Calculated properties

Calculations on HfCrFe2 (P4/mmm) (-1.2% uniaxial strain along [001]) with PBEsol yield a volume of 13 Å³/atom. Calculations on GeTaCSn (P3m1) with PBEsol yield a volume of 18 Å³/atom. With PBEsol, we obtain for Al3InN4 (P3m1) (at 15 GPa) a volume of 11 Å³/atom. Calculations on BiLiPtRh (F-43m) with PBEsol yield a volume of 16 Å³/atom. Calculations on Al5As7B2 (R3m) with PBEsol yield a volume of 20 Å³/atom. With PET-OMAD-S (machine-learned potential), we obtain for TiW4 (R-3m) a volume of 16 Å³/atom. With MACE-MPA-0 (machine-learned potential), we obtain for AlMn2O6Ta (Fm-3m) (remark: not the ground state) a volume of 11 Å³/atom. Calculations on Al2GaIn2P5 (Cm) (+2.25% biaxial strain in the (100) plane) with MACE-MPA-0 (machine-learned potential) yield a volume of 24 Å³/atom. With PBEsol, we obtain for anatase (titanium dioxide) a volume of 11 Å³/atom. As measured, TiO2 (I41/amd) has a volume of 11.35 Å³/atom (298 K, diffraction). Calculations on B4 magnesium oxide (+3% biaxial strain in the (11-20) plane) with PBEsol yield a volume of 12 Å³/atom. In experiments on unstrained MgO (Fm-3m), the volume is 9.34 Å³/atom (300 K, diffraction). With SevenNet-0 (machine-learned potential), we obtain for LaYV2O6 (Pmn21) a volume of 12 Å³/atom. Calculations on NiP2S6V (C2) with rVV10 yield a volume of 19 Å³/atom. Calculations on Er5Ni2Bi (I4/mcm) with PBE yield a volume of 24 Å³/atom. Calculations on yttrium orthoaluminate (R32) (+2.4% uniaxial strain along [1-100]) with r2SCAN yield a volume of 11 Å³/atom. In the lab, unstrained YAlO3 (P63/mmc) shows a volume of 12.34 Å³/atom (diffraction). With PBE, we obtain for Li5O9P2V (I4/mcm) (-0.5% biaxial strain in the (100) plane) a volume of 10 Å³/atom. Calculations on O6SnTi2 (C2) with PBEsol yield a volume of 19 Å³/atom.